{"compound": "NbRhIrPt", "space_group": "Pmmm", "method": "DFT-r2SCAN", "elastic tensor component C11 [GPa]": 462, "elastic tensor component C12 [GPa]": 219, "elastic tensor component C13 [GPa]": 215, "elastic tensor component C22 [GPa]": 462, "elastic tensor component C23 [GPa]": 210, "elastic tensor component C33 [GPa]": 459}
{"compound": "NbP", "space_group": "I41md", "method": "DFT-r2SCAN", "elastic tensor component C11 [GPa]": 349, "elastic tensor component C12 [GPa]": 148, "elastic tensor component C13 [GPa]": 124, "elastic tensor component C33 [GPa]": 281, "elastic tensor component C44 [GPa]": 111, "elastic tensor component C66 [GPa]": 185, "lab value": "C11 = 350 GPa (tetragonal non-centrosymmetric, single crystal, 77 K, ultrasound pulse-echo), C33 = 280 GPa (tetragonal, 1.8 K, ultrasound pulse-echo with density), C44 = 109 GPa (tetragonal non-centrosymmetric, single crystal, 77 K, ultrasound pulse-echo), C66 = 200 GPa (tetragonal non-centrosymmetric, single crystal, 77 K, ultrasound pulse-echo)"}
{"compound": "FeIr2", "space_group": "I4/mmm", "method": "DFT-r2SCAN", "elastic tensor component C11 [GPa]": 538, "elastic tensor component C12 [GPa]": 123, "elastic tensor component C13 [GPa]": 199, "elastic tensor component C33 [GPa]": 392, "elastic tensor component C44 [GPa]": 186, "elastic tensor component C66 [GPa]": 121}
{"compound": "Ag₂PdF₄", "space_group": "I4/mmm", "method": "DFT-r2SCAN", "elastic tensor component C11 [GPa]": 62.9, "elastic tensor component C12 [GPa]": 42.1, "elastic tensor component C13 [GPa]": 40.3, "elastic tensor component C33 [GPa]": 63.6, "elastic tensor component C44 [GPa]": 3.0, "elastic tensor component C66 [GPa]": 14.2}
{"compound": "Y5ZrAs6", "space_group": "C2/m", "method": "DFT-r2SCAN", "elastic tensor component C44 [GPa]": 76.5, "elastic tensor component C55 [GPa]": 75.6, "elastic tensor component C66 [GPa]": 61.7, "elastic tensor component C15 [GPa]": -19.7, "elastic tensor component C25 [GPa]": 20.6, "elastic tensor component C35 [GPa]": 0.3}
{"compound": "Ag₂HgGeTeS₃", "space_group": "Cm", "method": "r²SCAN+rVV10", "elastic tensor component C44 [GPa]": 20.6, "elastic tensor component C55 [GPa]": 17.0, "elastic tensor component C66 [GPa]": 8.1, "elastic tensor component C15 [GPa]": 0.6, "elastic tensor component C25 [GPa]": 2.3, "elastic tensor component C35 [GPa]": 0.9}
{"compound": "C₁₂H₁₇NO₃S", "space_group": "P1̄", "method": "r²SCAN+rVV10", "elastic tensor component C24 [GPa]": -2.9, "elastic tensor component C25 [GPa]": -1.6, "elastic tensor component C26 [GPa]": 3.4, "elastic tensor component C34 [GPa]": -2.1, "elastic tensor component C35 [GPa]": 1.8, "elastic tensor component C36 [GPa]": -0.1}
{"compound": "AgZn₂Al", "space_group": "R3m", "method": "DFT-r2SCAN", "elastic tensor component C11 [GPa]": 116, "elastic tensor component C12 [GPa]": 94.5, "elastic tensor component C13 [GPa]": 59.2, "elastic tensor component C33 [GPa]": 200, "elastic tensor component C44 [GPa]": 33.2, "elastic tensor component C14 [GPa]": -3.6}